[DFT (PBEsol)] Ta3Al3C5 (P63/mmc), +0.5% uniaxial strain along [1-100]: strain averaged over the two transverse directions = -0.138 %
[DFT (PBEsol)] ordered HfSi0.5Ge0.5O4 (P2/m, no. 10): directional harmonic mean hole mass ⟨1/mh*⟩⁻¹ = 1.681 m_e, Voigt–Reuss–Hill shear modulus = 124.5 GPa, E_VRH = 318.6 GPa, Hill-averaged Poisson ratio = 0.280, polycrystalline longitudinal sound velocity = 7.266 km s⁻¹
[PBE+D3(BJ)] Cu2 Mg1 (I4/mmm, no. 139), +3% uniaxial strain along [100]: calculated Eg = 0.0 eV; vs lab value: unstrained Cu2 Mg1 (Fd-3m): band gap 0 eV (metallic, no gap)
[hybrid DFT (HSE06)] ordered PbS0.2Se0.2Te0.6 (I4mm, no. 107), +1.6% uniaxial strain along [001]: calculated Eg = 0.9 eV
[DFT (PBE)] Al1 Fe3 Ni3 Sb1 (Amm2, no. 38): net magnetization = 0.8 μ_B/atom
[WC] TiMnS4 (P21/c): density of states within about 0.4 eV of the Fermi energy = 0.733 states/eV per atom, spin polarisation near the Fermi level = -20.39 %, largest atomic spin magnetic moment = 1.737 Bohr magnetons
[revPBE] Ag1 Cd1 Ir1 Sn1 (P21, no. 4), -0.8% biaxial strain in the (100) plane: calculated Eg = 0.0 eV
[DFT (PBE)] Ge1 Pb1 Si14 (P-42m, no. 111): volume = 22 Å³/atom
[DFT (PBEsol)] TiSiC2 (P63mc), -0.8% uniaxial strain along [0001]: volume = 12 Å³/atom
[DFT (PBE)] B6 Ni3 Tm2 (Cmmm, no. 65): volume = 10 Å³/atom
[DFT (PBE)] Co1 Ga9 Y1 (P63/mmc, no. 194): largest atomic spin magnetic moment = 0.000 Bohr magnetons
[RPBE] Al3NiN (Pm-3m), on the lattice of Fe3NiN: net magnetization = 0.0 μ_B/atom
[DFT (LDA)] L21 Co2FeAl: net magnetization = 1.2 μ_B/atom; vs lab value: saturation moment per atom 1.32 μB (L2_1, 4 K)
[GFN1-xTB (tight binding)] willemite-II Si3N4 (I-43d), -4.5% biaxial strain in the (110) plane: volume = 10 Å³/atom; vs lab value: unstrained Si3N4 (P63/m): volume 10.39 Å³/atom (150 K, diffraction)
[DFT (PBEsol)] Cd3PBi (Cmme): density ρ = 7.428 g/cm3, mean nearest-neighbour (NN) spacing = 2.696 Å, lattice parameter along the a axis = 7.681 Å, lattice parameter b = 10.60 Å, c-axis length = 6.338 Å, average of the 6 shortest interatomic distances from the Bi site = 3.102 Å
[DFT (PBE)] ordered Ge0.1875Si0.8125 (Cm, no. 8), -0.8% biaxial strain in the (001) plane: volume = 21 Å³/atom
[WC] Ba1 La1 Si4 (P2/m, no. 10): density of states within about 0.2 eV of the Fermi energy = 0.477 states/eV per atom
[DFT (PBEsol)] GdScO3 (Pnma), +1.6% uniaxial strain along [010], other dimensions held: electron effective mass = 3.70 m_e
[DFT (LDA)] ordered Sn0.5Si0.5O2 (C2, no. 5): calculated Eg = 2.8 eV
[DFT (PBEsol)] Cr1 Ge3 La1 (P63/mmc, no. 194), +1.5% uniaxial strain along [11-20]: density of states within about 0.2 eV of the Fermi energy = 0.385 states/eV per atom, spin polarisation near the Fermi level = -40.21 %, largest atomic spin magnetic moment = 1.490 Bohr magnetons; vs lab value: unstrained Cr1 Ge3 La1 (P63/mmc): ordered moment 1.22 μB (for Cr, by neutron diffraction)
[DFT (PBE)] ordered Hf0.25Ti0.25Zr0.5O2 (I-42m, no. 121): electron effective mass = 2.94 m_e
[HSE06@PBE] Al1 B5 N6 (P3m1, no. 156), +2% uniaxial strain along [1-100], other dimensions held: calculated Eg = 4.9 eV
[RPBE] epsilon-TaN (P-62m, no. 189): density of states within about 0.2 eV of the Fermi energy = 0.093 states/eV per atom
[PBE+U] Gd2 P3 Pt7 Si1 (I-4m2, no. 119): E_form = -0.8 eV atom⁻¹
[DFT (PBE)] C1 F1 K3 O3 (R-3c, no. 167), +1% biaxial strain in the (10-10) plane: c-axis length = 16.59 Å, density ρ = 2.373 g/cm3, mean nearest-neighbour (NN) spacing = 1.973 Å, minimum first-shell coordination distance d_min of C = 1.304 Å, longest C bond length in the first coordination shell = 1.304 Å, εzz (z normal to the (10-10) plane) = -0.893 %; vs lab value: unstrained C1 F1 K3 O3 (R-3c): a = 7.418, c = 16.392 Å (diffraction)
[vdW-DF-cx] Mo1 Re1 Te4 (P-6m2, no. 187) (remark: doubtful: it includes the strain energy of another functional's geometry): E_form = 0.1 eV atom⁻¹
[GW (G0W0 from LDA)] B1 RbI, at 1.5 GPa: calculated direct band gap = 6.040 eV; vs lab value: RbI (NaCl structure, Fm-3m) at ambient pressure: band gap 6.15 eV
[DFT (r2SCAN)] Cd3 Hg1 S6 Zn2 (Cm, no. 8), +2.4% uniaxial strain along [100]: directional harmonic mean hole mass ⟨1/mh*⟩⁻¹ = 0.397 m_e, strain energy per atom = 2.304 meV/atom, σ_uniaxial (tensile > 0) = 1.439 GPa
[HSE06@PBE] S1 Se1 W1, atomically thin sheet, -1% biaxial strain in its plane: conduction band minimum below the vacuum level = 3.2 eV
[PET-OMAD-S (machine-learned potential)] ZrAg5Sn2 (Pmm2) (remark: doubtful: it relaxed to a cell whose proportions differ from the given one's by over 8%): bulk elastic modulus = 98 GPa
[DFT (LDA)] Mo3 S4 Se4 Sn1 (Pmm2, no. 25), -2.25% biaxial strain in the (010) plane, other dimensions held: calculated Eg = 0.0 eV
[PBE+U] F2 Ni1 O6 V3 (Amm2, no. 38): largest atomic spin magnetic moment = 1.790 Bohr magnetons